{"compound": "Ta4SiTe4", "space_group": "P4/m, No. 83", "method": "r2SCAN+rVV10", "V/N [Å³/atom]": 29.5, "observed": "Ta4SiTe4 (Pbam): volume = 25.67 Å³/atom (diffraction)"}
{"compound": "Ba2PtH2", "space_group": "Pnma, No. 62", "system": "no spin", "method": "r²SCAN", "V/N [Å³/atom]": 24.4}
{"compound": "Ca4SbSe3", "space_group": "Immm, No. 71", "method": "r2SCAN+rVV10", "V/N [Å³/atom]": 27.4}
{"compound": "RhPt3Si2", "space_group": "P-4m2, No. 115", "method": "r²SCAN", "V/N [Å³/atom]": 15.1}